First-principles data

r2SCAN predicts that Sr3BiAlO6 (P21/c) has a mean atoms-in-molecules (AIM) basin volume for Sr of 16.3 Å3, a mean atoms-in-molecules (AIM) basin volume for Bi of 21.8 Å3, a mean atoms-in-molecules (AIM) basin volume for Al of 3.4 Å3 and a mean atoms-in-molecules (AIM) basin volume for O of 14.8 Å3.
r2SCAN gives RhPt5Zn4 (P4/mmm) a bulk modulus B_0 of 208 GPa.
r²SCAN+rVV10 predicts that KYPaS4 (Imma) has a m(Pa) of 0.93 μ_B.
r²SCAN+rVV10 gives LaCmO2Br2 (P4mm) a mean atoms-in-molecules (AIM) basin volume for La of 18.9 Å3, an average QTAIM atomic volume of Cm of 18.3 Å3, a mean atoms-in-molecules (AIM) basin volume for O of 12.4 Å3 and a mean atoms-in-molecules (AIM) basin volume for Br of 30.7 Å3.
r²SCAN+SOC gives Mn3Co2RhAs3 (Amm2) a m_L(Co) with spins along the a direction of 0.034 μ_B and a m_orb(Co) for M ∥ b of 0.040 μ_B.
r²SCAN+U+rVV10 predicts that FeTe3O7Cl (P21/c) has an electron m* (∥ c) of 18 m_0.
r2SCAN gives Sm3Sb5O12 (I-43m) (remark: 4f levels left out) an energy above hull (E_hull) of 0.0 meV/atom, a ρ_calc of 6.35 g/cm3 and an energy of formation including the spin-orbit interaction of -2.370 eV per atom.
r²SCAN+U predicts that BaFe2Nb2(PO4)6 (P21/c) has a ρ_calc of 3.41 g/cm3.
r²SCAN+rVV10 gives AgSn2Bi (R-3m) an electron occupation of the 4d subshell per silver atom of 9.8, a silver 4d band centre (filled states only, Fermi level at zero) of -5.07 eV, an electron occupation of the 5s subshell per tin atom of 1.7, a tin 5s band centre (filled states only, Fermi level at zero) of -6.87 eV, an electron occupation of the 5p subshell per tin atom of 2.5 and a tin 5p band centre (filled states only, Fermi level at zero) of -3.23 eV.
r²SCAN+U gives CsIn2NpI6 (R3) a size of the spin moment per neptunium atom with spin-orbit interaction included of 3.74 μ_B and a net spin moment μ_S from a spin-orbit calculation of 3.89 μB per formula unit.
r2SCAN predicts that Ni8Zn36Ga5 (P-43m) (remark: metallic, and in good metals electrons carry most of the heat) has a B/G ratio of 1.74, a compressional wave velocity of 5.05 km/s, a shear-wave speed c_s of 2.88 km/s, an average sound velocity of 3.20 km/s, a characteristic Debye temperature Θ of 400 K and a κ_min of 1.1 W/(m K).
r2SCAN predicts that Y3Al4 (Immm) has a product of resistivity and electron mean free path along the least favourable axis of 36.6 ×10⁻¹⁶ Ω m² and a degree of spin polarization of the current of 22 %.
r²SCAN+rVV10 predicts that C16H26O2S2 (P-1) has an average C Bader charge of -0.05 e, an average H Bader charge of 0.04 e, an average O Bader charge of -1.33 e and an average S Bader charge of 1.22 e.
r2SCAN gives VNiAs (P-62m) a bulk modulus B_0 of 156 GPa.
r²SCAN+rVV10 gives Sr5Au2N2 (C2/m) a bulk modulus B_0 of 34 GPa.
r²SCAN+U shifted to the HSE06 gap predicts that Ba3CoRu2O9 (P-3m1) has a n_o(589 nm) of 3.12 and an index of refraction along c at a wavelength of 589 nm of 3.17.
r²SCAN+rVV10 shifted to the HSE06 gap gives C4H10CuN2O4 (C2/m) a RI (long-wavelength limit) of 1.62, an ε_∞ of 2.62, a 589 nm refractive index of 1.64, a static electronic birefringence of 0.137, a birefringence Δn at 589 nm of 0.145 and a V-number of 46.
r²SCAN+U predicts that MnCrGeF6 (Cc) has a total magnetic moment per atom of 0.00 μB per atom.
r²SCAN+U predicts that La2PuO6 (Immm) has a total magnetic moment per atom of 0.22 μB per atom.
r2SCAN gives Sr2Au3Ga4Bi (P-4m2) an electron occupation of the 6s subshell per bismuth atom of 1.7, a bismuth 6s band centre (filled states only, Fermi level at zero) of -11.22 eV, an electron occupation of the 6p subshell per bismuth atom of 3.3 and a bismuth 6p band centre (filled states only, Fermi level at zero) of -3.84 eV.
r2SCAN predicts that YZr3Rh4 (R-3m) has an enthalpy of formation of -0.83 eV per atom.
HSE06 predicts that BiZn2VO6 (P-1) has a computed E_g (direct) of 4.07 eV, a computed band gap with SOC of 3.99 eV and a computed E_g^dir (with SOC) of 4.01 eV. As measured, it has a band gap of 2.4 eV (powder, diffuse reflectance).
r2SCAN gives Ca2MnNi4Ge3 (P-4m2) a total magnetic moment per atom of 0.00 μB per atom.
r2SCAN predicts that Hf6ZnSn2 (P-62m) has a mean atoms-in-molecules (AIM) basin volume for Hf of 18.5 Å3, a mean atoms-in-molecules (AIM) basin volume for Zn of 21.2 Å3 and a mean atoms-in-molecules (AIM) basin volume for Sn of 29.4 Å3.
r²SCAN+rVV10 gives CsCuAm2Se4 (Cmcm) an average Cs Bader charge of 0.77 e, an average Cu Bader charge of 0.40 e, an average Am Bader charge of 1.59 e and an average Se Bader charge of -1.09 e.
r²SCAN+U gives RbBa2VF8 (P2/m) an enthalpy of formation of -3.63 eV per atom.
r2SCAN gives La4Ga2P (C2/m) a La 5d partial density of states at the Fermi level per eV per La atom of 0.85, a La 4f partial density of states at the Fermi level per eV per La atom of 0.083, a Ga 4s partial density of states at the Fermi level per eV per Ga atom of 0.013, a Ga 4p partial density of states at the Fermi level per eV per Ga atom of 0.60 and a P 3p partial density of states at the Fermi level per eV per P atom of 0.085.
r2SCAN predicts that PtBi2S (R-3m) has a zz component of the Bi electric-field-gradient tensor in its principal axis system of 8.85 ×10²¹ V/m², a η_Q(Bi) of 0.00, a magnitude of C_Q(Bi) of 90.3 MHz, a highest nuclear quadrupole resonance frequency of bismuth of 15.1 MHz, a zz component of the S electric-field-gradient tensor in its principal axis system of 1.28 ×10²¹ V/m² and a η_Q(S) of 0.00.
r²SCAN+U gives TlInNpBr6 (P42nm) an enthalpy of formation of -1.29 eV per atom.
r2SCAN predicts that Pd2Au3Bi4 (C2/m) has a zz component of the Pd electric-field-gradient tensor in its principal axis system of -3.63 ×10²¹ V/m², a η_Q(Pd) of 0.50, a magnitude of C_Q(Pd) of 57.9 MHz and a highest nuclear quadrupole resonance frequency of palladium of 16.6 MHz.
r²SCAN+rVV10 gives VW2Se2S4 (P3m1) a size of the spin moment per vanadium atom with spin-orbit interaction included of 0.97 μ_B and a net spin moment μ_S from a spin-orbit calculation of 1.00 μB per formula unit.
r²SCAN+rVV10 gives Th3BSe2 (C2/m) a plasma frequency of 2.94 eV, an rms band velocity at the Fermi level of 4.75 ×10⁵ m/s, a product of electrical resistivity ρ and carrier mean free path λ of 28.5 ×10⁻¹⁶ Ω m², a minimum plasma energy ħω_p of 1.94 eV, a Drude plasma energy (maximum over directions) of 3.36 eV and a resistivity scaling figure of merit ρλ for the best axis of 22.5 ×10⁻¹⁶ Ω m².